Task: estimate the LAK result for a neutral native aluminum interstitial in dhcp Al (36 atoms per supercell).
Answer: N(E) within ~0.4 eV of EF 0.348 states/eV per atom

Q: What does r2SCAN+rVV10 give for a sheet of PtS2 (P-3m1) (4 layers)?
A: The mh* (harmonic average over directions) is 5.080 m₀.

Q: What does DFT (PBEsol) give for a (0001) film of Co (about 8 Å thick, with Cu for the outermost Co)?
A: The total magnetic moment per atom is 0.79 μB/atom.

Q: What does SevenNet-l3i5 (machine-learned potential) give for a neutral nitrogen vacancy in Ti₂InN (P6₃/mmc) (32-atom supercell, elemental reference states)?
A: The E_form is 3.96 eV.

Task: estimate the r2SCAN meta-GGA result for the (112̄0) face of MgHg₂S₃ (P3m1) (8.2 Å thick).
Answer: valence band maximum below the vacuum level 6.11 eV

Task: estimate the SevenNet-l3i5 (machine-learned potential) result for the (100) face of Ru₂NiSi₆ (Immm) (5.8 Å thick).
Answer: surface energy σ 1.46 J/m2

Task: estimate the DFT (PBEsol) result for Sr₄HgCdGe₂ (R3̄m).
Answer: calculated energy gap between occupied and unoccupied states 0.000 eV

Task: estimate the revPBE result for the (110) face of GaSb (11.0 Å thick).
Answer: conduction band minimum below the vacuum level 3.77 eV
Measurements on the (110) surface of GaSb (F-43m) find an electron affinity of 4.06 eV (single crystal, (110) face, photoelectric threshold minus gap).

Task: estimate the DFT (PBEsol) result for the (100) face of Pb₄SnSe₅ (I4/mmm) (4.3 Å thick).
Answer: valence band maximum below the vacuum level 4.67 eV

Q: What does r2SCAN+rVV10 give for the (101̄0) face of NiAs-type CrSb (6.8 Å thick)?
A: The N(E) within ~0.2 eV of EF is 0.369 states/eV per atom, the spin polarization around the Fermi energy is 67.34 % and the maximum local spin moment is 3.372 Bohr magnetons.

Task: estimate the B3LYP result for Pb₃Sn₂S₄Se (Cm) (remark: doubtful: the step to a band edge, which was taken from another method's bands, may not hold here).
Answer: calculated width of the largest electronic gap close to EF 1.084 eV and calculated energy gap between occupied and unoccupied states 1.084 eV

Q: What does rev-vdW-DF2 give for a sheet of BN (P-6m2) (3 layers)?
A: The calculated band gap is 4.42 eV.
Experimentally, BN (P-6m2) has an optical gap of 6.1 eV (film, 1 layer, 10 K, deep-UV reflectance and photoluminescence).

Q: What does DFT (PBEsol) give for the (112̄0) face of WC-type MoP (6.4 Å thick)?
A: The WF is 4.61 eV.

Q: What does DFT (PBE) give for the (110) face of cubic Li₂S (6.1 Å thick)?
A: The mean nearest-neighbour (NN) spacing is 2.406 Å, the film thickness measured between the outermost atomic centers is 3.986 Å and the smallest interatomic separation is 2.388 Å.

Task: estimate the DFT (PBEsol) result for the (001) face of SnGeSi (C2/m) (H-terminated 10.7 Å slab).
Answer: conduction band minimum below the vacuum level 4.03 eV

Task: estimate the vdW-DF-cx result for the (001) surface of Pd3Ni (C2/c) (6.6 Å film).
Answer: WF 5.23 eV